| formula | symmetry | case | method | remark | result | measured |
|---|---|---|---|---|---|---|
| As6SSe4Te4 | - | two-dimensional crystal, on the lattice of Sb6SSe4Te4 | LDA | doubtful: a control may not isolate what it is meant to, or may not be quite as described | valence band maximum below the vacuum level 5.7 eV | - |
| orthorhombic ordered Zr0.25Ti0.75O2 | No. 21 | - | GFN1-xTB (tight binding) | - | volume per atom 11 Å^3/atom | - |
| breithauptite (nickel antimonide) | No. 194 | -2% uniaxial strain along [0001] | LAK | - | volume per atom 18 Å^3/atom | unstrained NiSb (P63/mmc): volume 17.22 Å³/atom (diffraction) |
| rhombohedral Ti2Si4C5 | No. 166 | - | rev-vdW-DF2 | - | density of states within about 0.4 eV of the Fermi energy 0.236 states/eV per atom | - |
| cubic TiCdLa2O6 | No. 225 | - | TPSS | doubtful: it includes the strain energy of another functional's geometry | enthalpy of formation -2.7 eV/atom | - |
| sillimanite (Al2SiO5) | - | +0.8% biaxial strain in the (100) plane | rigid-ion Morse (force field) | - | strain energy per atom 1.273 meV per atom; average in-plane normal stress (+ tensile, − compressive) 2.524 GPa | - |
| monoclinic VTiHf2O8 | No. 6 | +2.25% biaxial strain in the (010) plane | PBEsol | - | net magnetization 0.1 Bohr magnetons per atom | - |
| rhombohedral LaBa2SbO6 | No. 148 | -2% biaxial strain in the (0001) plane | PET-OMat-S (machine-learned potential) | - | strain energy per atom 7.671 meV per atom; average in-plane normal stress (+ tensile, − compressive) -3.663 GPa | - |